{"compound": "Mg10TiSnO8(BO3)4", "space_group": "C2/m", "method": "r2SCAN meta-GGA", "hole mass 2° off the a-axis [m_e]": 3.7, "effective mass of holes in the b direction [m_e]": 20, "hole mass 2° off the ab-plane normal [m_e]": 24}
{"compound": "rhombohedral Sr2YPt9", "space_group": "R-3m", "method": "r2SCAN meta-GGA", "formation enthalpy [eV/atom]": -0.8}
{"compound": "orthorhombic CaBi2PuO8", "space_group": "Cmmm", "method": "r2SCAN meta-GGA", "shortest Pu–O bond length [Å]": 2.01, "shortest Bi–O bond length [Å]": 2.18, "shortest Ca–O bond length [Å]": 2.29}
{"compound": "trigonal ZrMnSb2", "space_group": "P-3m1", "method": "r2SCAN meta-GGA", "magnitude of the spin contribution to the zirconium magnetic moment in the presence of SOC [μ_B]": 0.16, "magnitude of the spin contribution to the manganese magnetic moment in the presence of SOC [μ_B]": 4.02, "total spin moment (SOC included) [μB per formula unit]": 4.22}
{"compound": "orthorhombic La3NiZn3", "space_group": "Imm2", "method": "r2SCAN meta-GGA", "imaginary part of the interband dielectric function at 3 eV": 8.8, "imaginary part of the interband dielectric function at 5 eV": 6.1}
{"compound": "monoclinic Nb5W5Mo2", "space_group": "C2/m", "method": "r2SCAN meta-GGA", "electronic density of states N(E_F) with SO coupling [per eV per atom]": 0.50}
{"compound": "triclinic Na2CuHgBr6", "space_group": "P1", "method": "r2SCAN+U+rVV10", "volume per atom [A^3/atom]": 28}
{"compound": "tetragonal LaAg2Zn4", "space_group": "I4/mmm", "method": "r2SCAN meta-GGA", "Zn 3d PDOS per atom integrated over occupied states": 10, "centroid of the occupied Zn 3d PDOS (E_F = 0) [eV]": -7.69}
{"compound": "rhombohedral Sc4AgGa2Al", "space_group": "R-3m", "method": "r2SCAN meta-GGA", "volume per atom [A^3/atom]": 19}
{"compound": "tetragonal Sr2Pd5P2", "space_group": "P4/mmm", "method": "r2SCAN meta-GGA", "mean Bader effective charge Q_B of Sr [e]": 1.35, "mean Bader effective charge Q_B of Pd [e]": -0.39, "mean Bader effective charge Q_B of P [e]": -0.37}
{"compound": "PdAg2Ga8", "space_group": "C2/m", "method": "r2SCAN meta-GGA", "volume per atom [A^3/atom]": 18}
{"compound": "hexagonal Ta2NbAlB8", "space_group": "P6/mmm", "method": "r2SCAN meta-GGA", "B 2p PDOS per atom integrated over occupied states": 2.6, "centroid of the occupied B 2p PDOS (E_F = 0) [eV]": -6.34}
{"compound": "tetragonal Au3Cd5", "space_group": "I4/mcm", "method": "r2SCAN meta-GGA", "volume per atom [A^3/atom]": 20, "measured": "volume 19.25 Å³/atom (diffraction)"}
{"compound": "Ac6BiO12", "space_group": "R-3", "method": "r2SCAN meta-GGA", "Curie temperature [K]": 76, "magnetic transition temperature (MFA) [K]": 109, "Curie–Weiss temperature [K]": 109, "width of the magnon spectrum [meV]": 704}
{"compound": "rhombohedral Sn8Sb3", "space_group": "R-3m", "method": "r2SCAN+rVV10", "volume per atom [A^3/atom]": 28}
{"compound": "tetragonal Ti3S", "space_group": "I-4", "method": "r2SCAN meta-GGA", "Re ε_r at 633 nm wavelength": -0.40, "ε″(633 nm)": 25}
{"compound": "rhombohedral GaSiTe", "space_group": "R-3m", "method": "r2SCAN+rVV10", "centre of gravity of the occupied Te 5s states with respect to the top of the valence band [eV]": -11.52, "Te 5p PDOS per atom integrated over occupied states": 4.2, "centre of gravity of the occupied Te 5p states with respect to the top of the valence band [eV]": -3.16}
{"compound": "rhombohedral Ba6AgN", "space_group": "R-3", "method": "r2SCAN meta-GGA", "μ_Ag [μ_B]": 0.06, "μ_N [μ_B]": 0.03}
{"compound": "K4Ac3PaSe8", "space_group": "R-3m", "method": "r2SCAN+rVV10", "K 3p PDOS per atom integrated over occupied states": 6.0, "centroid of the occupied K 3p PDOS (E_F = 0) [eV]": -15.45, "Ac 6d PDOS per atom integrated over occupied states": 1.8, "Ac 5f PDOS per atom integrated over occupied states": 0.4, "centroid of the occupied Ac 5f PDOS (E_F = 0) [eV]": -3.53, "Pa 6d PDOS per atom integrated over occupied states": 2.1}
{"compound": "tetragonal Cu5ZnGa2", "space_group": "I4/mmm", "method": "r2SCAN meta-GGA", "DOS at the Fermi level [per eV per atom]": 0.24}
{"compound": "cubic Fe3Ga", "space_group": "Pm-3n", "method": "r2SCAN meta-GGA", "iron electric field gradient (V_zz) [×10²¹ V/m²]": -5.52, "Fe quadrupolar asymmetry parameter η_Q": 0.00, "gallium electric field gradient (V_zz) [×10²¹ V/m²]": 0.00}
{"compound": "trigonal ordered Ba0.5Ca0.5AuP", "space_group": "P-3m1", "method": "r2SCAN meta-GGA", "total solar absorptance of an opaque surface [%]": 61, "visible light transmittance of a 10 nm film [%]": 31, "width of the hyperbolic region [eV]": 0.00, "mean imaginary dielectric constant ε₂ due to interband transitions at wavelengths of 800 to 2500 nm": 9.2}
{"compound": "tetragonal LiRh2Be2", "space_group": "P4/mbm", "method": "r2SCAN meta-GGA", "imaginary part of the interband dielectric function at 0.5 eV": 43, "imaginary part of the interband dielectric function at 0.75 eV": 23, "imaginary part of the interband dielectric function at 1 eV": 18, "imaginary part of the interband dielectric function at 1.25 eV": 27, "imaginary part of the interband dielectric function at 1.5 eV": 19, "imaginary part of the interband dielectric function at 2 eV": 14}
{"compound": "orthorhombic LaNpN3", "space_group": "Pnma", "method": "r2SCAN meta-GGA", "conduction-band effective mass [m_e]": 1.20}